Simulation summary

| Formula | Symmetry | Case | Method | Remark | ω_max(Γ) [cm^-1] | measured |
|---|---|---|---|---|---|---|
| Cd3CSe | Pmmm | - | SevenNet-l3i5 (machine-learned potential) | without LO-TO splitting | 620 | - |
| MnRuCo₂Pb₂ | P3̄m1 | - | PET-OMat-S (machine-learned potential) | without LO-TO splitting | 187 | - |
| Fe₂Co₇Pt | P3m1 | - | PET-OMat-S (machine-learned potential) | without LO-TO splitting | 277 | - |
| Mn₆Cd₂CN | P4/mmm | - | PET-OMat-S (machine-learned potential) | without LO-TO splitting | 568 | - |
| HfSnO₄ | Cmmm | [010], [001] shear strain component = +4.5% | DFT-PBE | without LO-TO splitting | 726 | - |
| VNF | Cmmm | - | MACE-MPA-0 (machine-learned potential) | not the ground state; without LO-TO splitting | 737 | - |
| rutile GeO₂ | P4₂/mnm | +2.25% equibiaxial strain in (110) | DFT-PBE | without LO-TO splitting | 752 | unstrained GeO2 (rutile-type, P42/mnm): highest zone-centre phonon = 873 cm⁻¹ (300 K, micro-Raman spectroscopy) |
| hcp Cu | P63/mmc | -1.6% biaxial strain in the (0001) plane | MEAM (force field) | without LO-TO splitting | 221 | - |
| CuAlTe₂ | P3m1 | ε_biax = +1% in the (0001) plane, all other strains zero | DFT-PBEsol | without LO-TO splitting | 350 | - |
| HgAg3 | Pm-3m | - | CHGNet 0.3.0 (machine-learned potential) | without LO-TO splitting | 84 | - |
| AuAlO2 | R-3m | - | DFT-PBE | without LO-TO splitting | 674 | - |
| ordered Ge₀.₃₇₅Si₀.₆₂₅ | Pmm2 | +3% equibiaxial strain in (001) | GFN1-xTB (tight binding) | without LO-TO splitting | 413 | - |
| CSi₃ | P4̄m2 | - | PET-OMAD-S (machine-learned potential) | without LO-TO splitting | 649 | - |
| HfPdSiP | P4/nmm | - | PET-OMAD-S (machine-learned potential) | without LO-TO splitting | 298 | - |
| HgAs2O6 | P-31m | - | RPBE | without LO-TO splitting | 658 | - |
| LaRhSi3 | I4mm | +2.4% shear strain between [100] and [001] | PET-MAD-S 1.6 (machine-learned potential) | without LO-TO splitting | 340 | - |
| Ga₂AlP₃ | I4̄m2 | -0.8% equibiaxial strain in (001) | DFT-PBE | without LO-TO splitting | 441 | - |
| TiMoN | R3m | - | SevenNet-0 (machine-learned potential) | without LO-TO splitting | 628 | - |
| ordered CdS₀.₂₅Te₀.₇₅ | Pmm2 | - | Stillinger-Weber (force field) | without LO-TO splitting | 346 | - |
| PtCo2Si3 | P4/mmm | - | DFT-PBEsol | without LO-TO splitting | 337 | - |
| PbHgZnS3 | P3m1 | - | MACE-MPA-0 (machine-learned potential) | without LO-TO splitting | 292 | - |
| R8 Si | R3̄ | - | DFT-r2SCAN | without LO-TO splitting | 478 | Si (diamond cubic, Fd-3m): highest zone-centre phonon = 520 cm⁻¹ (single crystal, micro-Raman) |
| Mo₂SSe₂Te | P3m1 | +1.5% equibiaxial strain in (0001) | MACE-MPA-0+D3(BJ) (machine-learned potential) | without LO-TO splitting | 381 | - |
| LiMg₂Pt | Fm3̄m | +0.5% equibiaxial strain in (001) | DFT-PBEsol | without LO-TO splitting | 367 | - |
| MgLi₂ | Fd3̄m | +2% equibiaxial strain in (001) | MEAM (force field) | without LO-TO splitting | 407 | - |
| MnAuAl4 | I422 | - | SevenNet-0 (machine-learned potential) | doubtful: it relaxed to a cell whose proportions differ from the given one's by over 8%; without LO-TO splitting | 337 | - |
| BiLaO3 | Pmm2 | - | SevenNet-0+D3(BJ) (machine-learned potential) | without LO-TO splitting | 472 | - |
| rock-salt BaTe | Fm-3m | -4.5% uniaxial strain along [111] | DFT-PBEsol | without LO-TO splitting | 100 | - |
| RuO₂ | P4₂/mnm | [001] axis strained by +1%, remaining dimensions unchanged | GFN1-xTB (tight binding) | without LO-TO splitting | 528 | unstrained RuO2 (rutile, P42/mnm): highest zone-centre phonon = 716 cm⁻¹ (single crystal, B2g, highest of Raman-active modes only, Raman scattering) |
| Ti₂PtZn | P4/mmm | - | MACE-MPA-0 (machine-learned potential) | without LO-TO splitting | 223 | - |
| Cu3IBr2 | P-3m1 | - | GFN1-xTB (tight binding) | without LO-TO splitting | 159 | - |
| PbO | - | two-dimensional (2D) nanosheet, +1% in-plane biaxial strain | DFT-r2SCAN | without LO-TO splitting | 507 | - |